Formula  Space group  Theory  Volume [Å³/atom]  observed
trigonal AlSeO₃F  P3, no. 143  DFT-r2SCAN  16  -
Ga2Se3  R-3m  r2SCAN+rVV10  22  Ga2Se3 (Cc): volume = 24.56 Å³/atom (diffraction)
hexagonal NiCN₂ (nickel cyanamide)  P6₃/mmc, no. 194  DFT-r2SCAN  10  volume = 9.98 Å³/atom (293 K, diffraction)
cubic PtCdBi intermetallic  F4̄3m, no. 216  DFT-r2SCAN  24  -
tetragonal CuThPO  P4/nmm, no. 129  DFT-r2SCAN  16  -
TlCuZrSe3  Cmcm  DFT-r2SCAN  24  -
CaMo2Al20  Fd-3m  DFT-r2SCAN  17  -
orthorhombic GaTeBr  Pnnm, no. 58  r2SCAN+D4  31  -
monoclinic KRbSiS₃  C2/m, no. 12  r2SCAN+rVV10  28  -
orthorhombic BiCaO₂Br  Cmcm, no. 63  DFT-r2SCAN  20  -
orthorhombic Sm₂AlGe₂ (samarium aluminum germanide)  Immm, no. 71  DFT-r2SCAN  22  -
orthorhombic NaMgBi intermetallic  Cmc2₁, no. 36  r2SCAN+rVV10  27  -